First-principles data

Crystal, Space group, Case, measured, Theory, Calculated lowest direct band-gap energy E_dir [eV]
GaInN5Sc3, "I4mm, tetragonal", +0.5% axial strain in the [001] direction, -, revPBE, 0.541
Ga3AsP2, P3m1, -, -, PBEsol, 1.187
MgS6Zn5, "P3m1, trigonal", lattice fixed to that of CdZn5S6, -, PBE0@PBE, 4.142
AsIn7P6, "Imm2, orthorhombic", -1.5% axial strain in the [001] direction, -, PBE, 0.252
CaCd2P2, "P-3m1, trigonal", +0.8% axial strain in the [11-20] direction, "unstrained CaCd2P2 (P-3m1): band gap = 1.58 eV (powder, photoluminescence)", HSE06@PBE, 1.654
I2Te, "P42/mnm, tetragonal", pressure: 1 GPa, -, HSE06@PBE, 1.254
Al2GaN3, "I-4m2, tetragonal", -, "Al2GaN3 (alloy, P63mc): band gap = 4.87 eV (film, optical transmittance and reflectance)", HSE06@PBE, 4.564
HgZn3S2Se2, Amm2, -1% biaxial strain in the (010) plane, -, PBE0@PBE, 2.606